hexagonal OsB$_2$ (space group P6$_3$/mmc) / r²SCAN / e-ph resistivity at 300 K (I ∥ ab): 71.53 μΩ-cm / phonon-limited electrical resistivity ρ$_c$ at 300 K: 28.74 μΩ-cm / electron-phonon coupling parameter: 0.659 / mean free path l$_e$ of conduction electrons at 300 K: 3.771 nm; vs lab value: OsB2 (Pmmn): electron–phonon coupling constant 0.5 (by McMillan's formula, inverted McMillan formula); OsB2 (orthorhombic, Pmmn): resistivity 36 μΩ cm (ceramic, 300 K, four-probe ac resistivity)
rhombohedral GaAu$_2$Ba (space group R$\bar{3}$m), at the lattice parameters of BaCu$_2$Ga / GGA-PBEsol / e-ph resistivity at 300 K (I ∥ ab): 12.57 μΩ-cm / phonon-limited electrical resistivity ρ$_c$ at 300 K: 55.12 μΩ-cm / electron-phonon coupling parameter: 0.521 / mean free path l$_e$ of conduction electrons at 300 K: 7.312 nm
rhombohedral TiHfCN (space group R3m) / r²SCAN / e-ph resistivity at 300 K (I ∥ ab): 14.87 μΩ-cm / phonon-limited electrical resistivity ρ$_c$ at 300 K: 14.22 μΩ-cm / electron-phonon coupling parameter: 0.489 / mean free path l$_e$ of conduction electrons at 300 K: 6.928 nm
tetragonal ZnAuTi$_2$ (space group I4/mmm), at the lattice parameters of Ti$_2$PdZn / r²SCAN / e-ph resistivity at 300 K (I ∥ ab): 20.97 μΩ-cm / phonon-limited electrical resistivity ρ$_c$ at 300 K: 30.22 μΩ-cm / electron-phonon coupling parameter: 0.728 / mean free path l$_e$ of conduction electrons at 300 K: 3.686 nm
tetragonal Hf$_3$BC$_3$ (space group P4/mmm) / GGA-PBEsol / e-ph resistivity at 300 K (I ∥ ab): 23.17 μΩ-cm / phonon-limited electrical resistivity ρ$_c$ at 300 K: 39.52 μΩ-cm / electron-phonon coupling parameter: 0.557 / mean free path l$_e$ of conduction electrons at 300 K: 9.753 nm
MoRu2Ni (space group P-6m2), at 1.5 GPa / GGA-PBEsol / e-ph resistivity at 300 K (I ∥ ab): 22.24 μΩ-cm / phonon-limited electrical resistivity ρ$_c$ at 300 K: 28.99 μΩ-cm / electron-phonon coupling parameter: 0.718 / mean free path l$_e$ of conduction electrons at 300 K: 2.734 nm
CaZnSi (space group P4/nmm) / r²SCAN / e-ph resistivity at 300 K (I ∥ ab): 29.49 μΩ-cm / electron-phonon coupling parameter: 0.188 / mean free path l$_e$ of conduction electrons at 300 K: 14.42 nm
hexagonal Cu$_3$Ti$_3$SiGe$_2$ (space group P$\bar{6}$2m), at the lattice parameters of Sc$_3$Cu$_3$SiGe$_2$ / GGA-PBEsol (remark: doubtful) / e-ph resistivity at 300 K (I ∥ ab): 450.5 μΩ-cm / phonon-limited electrical resistivity ρ$_c$ at 300 K: 96.76 μΩ-cm / electron-phonon coupling parameter: 0.726 / mean free path l$_e$ of conduction electrons at 300 K: 1.160 nm